First-principles data

When cubic Co₇Zr₄Ge₆ (space group Im3̄m) is calculated with rev-vdW-DF2, the density of states within about 0.4 eV of the Fermi energy is 0.549 states/eV per atom.
When rhombohedral AgP₂BiSe₆ (space group R3̄) is calculated with HSE06@PBE, the calculated band-gap energy is 1.98 eV. Experiment gives AgP2BiSe6 (R-3) a band gap of 1.44 eV (single crystal, optical transmission).
When Si substituting for Ga (site 3 of 5) in Ga5AlAs6 (space group P3m1) (1 in 15) is calculated with PBEsol, the unit-cell edge length a is 4.018 Å, the unit-cell parameter c is 19.77 Å, the average distance from the impurity site to the 4 nearest atoms is 2.398 Å and the relative change in volume per atom is 0.146 %.
When Sn substituting for Sb (next to 3 Ge and 1 Hg) in HgGeSb2 (space group R3m) (1 in 14) is calculated with r2SCAN, the density of states within about 0.4 eV of the Fermi energy is 0.303 states/eV per atom.
When monoclinic In₃ScY₂N₆ (space group Pm) is calculated with r2SCAN, the conduction-band effective mass is 0.30 m_0.
When a C_N center (next to 3 Hf) in rhombohedral Hf₃Ge₃N₈ (space group R3) (12.5% C substitution) is calculated with PBE, the unit-cell edge length a is 10.32 Å, the unit-cell parameter c is 6.340 Å, the average distance from the impurity site to the 3 nearest atoms is 2.069 Å and the relative change in volume per atom is 2.207 %.
We ran PBE on a Zn_Pt center (next to 4 Bi, 3 Lu and 1 Sc) in rhombohedral Bi₂Pt₂ScLu (space group R3m) (site fraction 1/8) (remark: doubtful) and found that its density of states within about 0.4 eV of the Fermi energy is 0.304 states/eV per atom.
When orthorhombic magnesium silicon nitride is calculated with PBE, the formation energy from the elements is -1.19 eV/atom.
When Hf2Nb4B5 (space group C2) is calculated with PET-OMat-S (machine-learned potential), the formation energy from the elements is -0.52 eV/atom.
We ran PBE on a slab model of the (100) surface of In₂Sc₃N₅ (slab thickness ca. 9 Å, Miller indices {211} in the underlying cubic lattice, Al substitution at the outermost Sc positions) and found that its calculated band-gap energy is 0.23 eV.
When the (110) face of tetragonal Ru₂NbTi (space group P4/mmm) (8.6 Å thick) is calculated with PBEsol, the surface energy σ is 2.54 J/m2.
When the (111) face of delta-titanium hydride (space group Fm3̄m) (17.9 Å thick) is calculated with PBE, the density of states within about 0.2 eV of the Fermi energy is 0.675 states/eV per atom.